Simulation summary

Within r2SCAN, Ag2ScAlO4 (P-3m1) is found to have a volume of 12 Å³ per atom. A sheet of MoW3Se8 was studied in LDA, where its calculated E_g (direct) equals 1.609 eV. Within r2SCAN, KBi2 (Fd-3m) (+2.4% biaxial strain in the (001) plane) (remark: doubtful: the k-mesh, or the interpolation on it, may be too coarse) is found to have a strain energy E_s of 0.163 meV per atom and an avg. in-plane stress (+ = tension) of 0.454 GPa. Ag2Mn2AsSb (P4mm) was studied in PBEsol, where its theoretical density equals 8.255 g/cm3, its mean nearest-neighbour distance equals 2.586 Å, its a equals 3.867 Å, its c-axis lattice parameter equals 7.025 Å and its mean distance between the silver site and the 12 closest atoms equals 2.894 Å. Within r2SCAN, Ga2LiPd (Fm-3m) is found to have a volume of 14 Å³ per atom. As measured, Ga2LiPd (Fm-3m) has a volume of 13.87 Å³/atom (diffraction). ordered Sc0.5In0.5N (R-3m) was studied in mBJ, where its electron effective mass equals 0.87 mₑ. Within PBEsol, GeMgN2 (P3m1) is found to have a volume of 12 Å³ per atom. Within MACE-MPA-0 (machine-learned potential), AgTaO3 (R-3c) is found to have a volume of 13 Å³ per atom. In the lab, AgTaO3 (R3c) shows a volume of 12.10 Å³/atom (diffraction). Within PET-OMAD-S (machine-learned potential), C2TiV (R-3m) ((11-20)-plane biaxial strain: -1%) is found to have a volume of 9 Å³ per atom. InSb6Sc2Y3 (P3m1) was studied in r2SCAN+SOC, where its average DOS within approximately ±0.4 eV of the Fermi level equals 0.280 states/eV per atom. Within PBEsol, Co3S4 (Fd-3m) is found to have an average DOS within approximately ±0.4 eV of the Fermi level of 0.596 states/eV per atom. Within PBEsol, O5TaV (P21/m) ((010)-plane biaxial strain: +1.5%) (remark: doubtful) is found to have an electron effective mass of 2.19 mₑ.